According to rVV10, C16H4F10N4 [P-1] has a cell volume per atom of 10.6 Å³/atom. Measurements on C16H4F10N4 (P-1) find a volume of 10.82 Å³/atom (100 K, diffraction).
At the HSE06 hybrid DFT level, Cs2InI5 [P4/mmm] shows a cell volume per atom of 52.8 Å³/atom.
According to DFT (PBEsol), Ca4NiCu3 [Pmm2] has a cell volume per atom of 22.3 Å³/atom.
According to DFT (PBEsol), LaSO [Cmce] (-2.4% biaxial strain in the (010) plane) has a cell volume per atom of 18.3 Å³/atom. In experiments on unstrained LaSO (Cmce), the volume is 19.43 Å³/atom (diffraction).
According to DFT (PBEsol), Na2YLaO4 [P2/m] has a cell volume per atom of 14.8 Å³/atom.
According to DFT (PBEsol), Mn2Co3Si [Cmmm] (+3% biaxial strain in the (001) plane) has a cell volume per atom of 11.2 Å³/atom.
According to DFT (PBEsol), Li3TaNb2Co3Al3 [Imm2] (Imm2 order with 100% unlike pairs) has a cell volume per atom of 12.8 Å³/atom.
According to MACE-MPA-0 (machine-learned potential), Pt2CuAl [P2/m] (-2% uniaxial strain along [001]) has a cell volume per atom of 14.4 Å³/atom.
According to DFT (PBEsol), Mg2Cd2S3Se [R3m] has a cell volume per atom of 24.5 Å³/atom.
According to r2SCAN meta-GGA, MnFeCd [Pnma] has a cell volume per atom of 15.8 Å³/atom.
At the DFT (PBEsol) level, stannite copper cadmium germanium selenide [I-42m] (-1.2% uniaxial strain along [110]) shows a cell volume per atom of 22.5 Å³/atom.
At the DFT (PBEsol) level, Ni3Cd4 [R-3m] shows a cell volume per atom of 17.6 Å³/atom.
According to MACE-MPA-0 (machine-learned potential), PtCoAl [C2/m] has a cell volume per atom of 13.4 Å³/atom.
At the PET-MAD-S 1.6 (machine-learned potential) level, sodium yttrium oxide (NaYO2) [P63/mmc] (at 10 GPa) shows a cell volume per atom of 12.7 Å³/atom. As measured, NaYO2 (C2/c) at ambient pressure has a volume of 13.62 Å³/atom (diffraction).
At the DFT (PBEsol) level, ZrCu3S4 [P-43m] (-0.5% biaxial strain in the (001) plane) shows a cell volume per atom of 20.1 Å³/atom.
At the rev-vdW-DF2 level, alpha-carbon monoxide (-1.2% uniaxial strain along [001]) shows a cell volume per atom of 21.0 Å³/atom.
According to revTPSS, BaPbZr2O6 [Amm2] has a cell volume per atom of 14.8 Å³/atom.
According to HSE06+D3, C3H2F6O4S2 [P21] (at 4 GPa) has a cell volume per atom of 10.4 Å³/atom. When C3H2F6O4S2 (P21) at ambient pressure is measured, the volume is 13.13 Å³/atom (294 K, diffraction).
According to r2SCAN meta-GGA, Ba2Pd3P3 [Immm] has a cell volume per atom of 20.8 Å³/atom.
At the DFT (PBEsol) level, RhSiS [P21/c] shows a cell volume per atom of 15.2 Å³/atom.
According to DFT-LDA, AsSF [P21] has a cell volume per atom of 16.4 Å³/atom.
According to r2SCAN meta-GGA, La2GaAl2Sn [P-6m2] (P-6m2 order with 25% unlike pairs) has a cell volume per atom of 25.7 Å³/atom.
At the SevenNet-0 (machine-learned potential) level, PtAuO2 [P2/m] (-1% uniaxial strain along [001]) shows a cell volume per atom of 14.6 Å³/atom.
At the SevenNet-l3i5+D3(BJ) (machine-learned potential) level, KLaTi2O6 [C2/m] shows a cell volume per atom of 17.0 Å³/atom.
According to r2SCAN meta-GGA, Al3B4P5As2 [Imm2] (-1.5% biaxial strain in the (010) plane) has a cell volume per atom of 15.4 Å³/atom.
According to mBEEF, In6N4PAs [P3m1] (+1% biaxial strain in the (0001) plane) has a cell volume per atom of 19.3 Å³/atom.
At the r2SCAN meta-GGA level, GeSnC [Fdd2] shows a cell volume per atom of 18.5 Å³/atom.
According to PET-OMAD-S (machine-learned potential), MgPtNiIn [F-43m] has a cell volume per atom of 15.4 Å³/atom.
According to rev-vdW-DF2, MoReSe4 [P-6m2] has a cell volume per atom of 20.3 Å³/atom.
At the DFT (PBEsol) level, Li2CsICl2 [I-42m] shows a cell volume per atom of 28.3 Å³/atom.
According to r2SCAN meta-GGA, LiLa2NbO6 [R3] (remark: doubtful) has a cell volume per atom of 12.6 Å³/atom.
According to PET-OMAD-S (machine-learned potential), Ga2GeO5 [Pnnm] (at 5 GPa) has a cell volume per atom of 11.9 Å³/atom.